Calculated properties

As measured, Ba4Ag3Ge20 (Pm-3n) has a volume of 23.59 Å³/atom (diffraction). When cubic Ba4Ag3Ge20 in Pm-3n, no. 223 is calculated with MS2, the volume is 23 Å³/atom.
Measurements on K2WO4 (C2/m) find a volume of 18.36 Å³/atom (diffraction). When monoclinic K2WO4 in C2/m, no. 12 is calculated with RPBE, the volume is 21 Å³/atom.
When cubic vacancy-ordered double perovskite Rb2TeI6 is calculated with AM05, the volume is 46 Å³/atom.
When La4FeSb2Se10 (Pbcm) is measured, the volume is 25.19 Å³/atom (293 K, diffraction). We ran r2SCAN+D4 on orthorhombic La4FeSb2Se10 in Pbcm, no. 57 and found that its volume is 25 Å³/atom.
When YSb (Fm-3m) is measured, the volume is 29.28 Å³/atom (diffraction). We ran PBE+D3 on rock-salt YSb and found that its volume is 29 Å³/atom.
In experiments on TiSi2 (Fddd), the volume is 14.14 Å³/atom (diffraction). When C54 TiSi2 is calculated with revPBE+D3, the volume is 13 Å³/atom.
Experiment gives Mo2S3 (P21/m) a volume of 16.48 Å³/atom (diffraction). When monoclinic Mo2S3 in P21/m, no. 11 is calculated with BEEF-vdW, the volume is 17 Å³/atom.
We ran BLYP on 1T-ZrSe2 in P-3m1, no. 164 (remark: it relaxed far from the starting structure) and found that its volume is 49 Å³/atom.
In the lab, V4O7 (P-1) shows a volume of 10.04 Å³/atom (diffraction). We ran DFT-PBEsol on Magnéli phase V4O7 and found that its volume is 10 Å³/atom.
When SeO2 (P42/mbc) is measured, the volume is 14.58 Å³/atom (139 K, diffraction). We ran vdW-DF-cx on SeO2 in P42/mbc and found that its volume is 15 Å³/atom.
When NiS2 (Pa-3) is measured, the volume is 15.33 Å³/atom (diffraction). When pyrite-type NiS2 in Pa-3 is calculated with MS2, the volume is 15 Å³/atom.
As measured, OsAs2 (Pnnm) has a volume of 16.82 Å³/atom (diffraction). When marcasite-type OsAs2 is calculated with r2SCAN-L, the volume is 17 Å³/atom.
Measurements on Tl3AsSe3 (R3m) find a volume of 28.50 Å³/atom (diffraction). When rhombohedral Tl3AsSe3 in R3m, no. 160 is calculated with LAK, the volume is 33 Å³/atom.
Experimentally, Mn2VGa (Fm-3m) has a volume of 14.15 Å³/atom (diffraction). When Heusler Mn2VGa in Fm-3m is calculated with rVV10, the volume is 12 Å³/atom.
Experiment gives ScNi2 (Fd-3m) a volume of 13.72 Å³/atom (diffraction). We ran r2SCANh on cubic Laves phase ScNi2 and found that its volume is 13 Å³/atom.
We ran MACE-MPA-0 (a learned potential that was trained on PBE), at its own relaxed structure and not DFT's on hexagonal Sc5Ga3 in P63/mcm, no. 193 and found that its volume is 21 Å³/atom.
When BaLa2In2Se7 in Pbam is calculated with PBE+D3, the volume is 27 Å³/atom.
In experiments on BaSn2S5 (Pccn), the volume is 25.21 Å³/atom (293 K, diffraction). When orthorhombic BaSn2S5 in Pccn, no. 56 is calculated with vdW-DF-cx, the volume is 25 Å³/atom.
In the lab, La3LuSe6 (Pnnm) shows a volume of 26.68 Å³/atom (193 K, diffraction). We ran PBE0 on orthorhombic La3LuSe6 in Pnnm, no. 58 and found that its volume is 27 Å³/atom.
Measurements on ZrAl3 (I4/mmm) find a volume of 17.26 Å³/atom (diffraction). When D023 ZrAl3 in I4/mmm, no. 139 is calculated with HSEsol, the volume is 17 Å³/atom.
Measurements on Hf2Au (I4/mmm) find a volume of 20.19 Å³/atom (diffraction). When tetragonal Hf2Au in I4/mmm, no. 139 is calculated with r2SCAN0, the volume is 20 Å³/atom.
Experiment gives Sb2O5 (C2/c) a volume of 11.37 Å³/atom (diffraction). When monoclinic Sb2O5 in C2/c, no. 15 is calculated with PET-OMat (a learned potential that was trained on PBE), at its own relaxed structure and not DFT's, the volume is 12 Å³/atom.
When Sn2S3 (Pnma) is measured, the volume is 23.28 Å³/atom (diffraction). We ran revPBE on ottemannite Sn2S3 in Pnma, no. 62 (remark: it relaxed far from the starting structure) and found that its volume is 38 Å³/atom.
In the lab, SrAl2O4 (P21) shows a volume of 13.71 Å³/atom (diffraction). We ran vdW-DF3-opt2 on monoclinic SrAl2O4 and found that its volume is 14 Å³/atom.